At the PBE level, a (1 1 1)-oriented Fe surface [Fm-3m] (t_film = 5.9 Å) (remark: doubtful) shows a magnetic moment per atom of 0.21 μ_B/atom.
At the PBE level, a thin film exposing the (010) face of CoFe (approximately 8 Å thick, {110} in cubic notation) shows a magnetic moment per atom of 2.21 μ_B/atom.
At the PBE level, a (0 1 0)-oriented MnFeB2 surface [Pmc21] (t_film = 12.1 Å) shows a magnetic moment per atom of 0.91 μ_B/atom.
According to PBE, a (1 1 0)-oriented B2 CoTi surface (t_film = 12.7 Å) has a magnetic moment per atom of 0.21 μ_B/atom.
At the PBEsol level, a (1 1 0)-oriented FeCoNi2 surface [Pmmm] (t_film = 4.0 Å) shows a magnetic moment per atom of 1.46 μ_B/atom.
According to HSE06, Gd2LuScO6 [P21/c] has a magnetic moment per atom of 1.40 μ_B/atom.
According to PBEsol, Mn2Co [Fmmm] has a magnetic moment per atom of 1.22 μ_B/atom.
Measurements on GaFeO3 (orthorhombic Pc2_1n, Pna21) find a saturation moment per atom of 0.09 μB (ceramic, 5 K, vibrating sample magnetometry). At the PBE level, LiNbO3-type GaFeO3 [R3c] (remark: not the ground state) shows a magnetic moment per atom of 0.99 μ_B/atom.
In the lab, GdN (Fm-3m) shows a saturation moment per atom of 3.5 μB. At the LDA level, rock-salt GdN shows a magnetic moment per atom of 3.50 μ_B/atom.
At the r2SCAN level, NbVSn2O8 [Immm] shows a magnetic moment per atom of 0.17 μ_B/atom.
According to WC, RhCoAl2 [P4/mmm] has a magnetic moment per atom of 0.06 μ_B/atom.
According to WC, a (10-10)-oriented NiAs-type CrSb surface (t_film = 10.3 Å) has a magnetic moment per atom of 1.46 μ_B/atom.
According to r2SCAN, MgMnGe [P4/nmm] has a magnetic moment per atom of 0.87 μ_B/atom.
According to vdW-DF2, the (010) surface of TiVO4 [Cmmm] (13.2 Å film) has a magnetic moment per atom of 0.17 μ_B/atom.
At the r2SCAN level, a (0 1 0)-oriented CrTaN2 surface [Cm] (t_film = 4.1 Å) (remark: not the ground state) shows a magnetic moment per atom of 0.82 μ_B/atom.
According to PBE, a (1 1 0)-oriented Mn2CoAu surface [P4/mmm] (t_film = 4.2 Å) (remark: not the ground state) has a magnetic moment per atom of 2.31 μ_B/atom.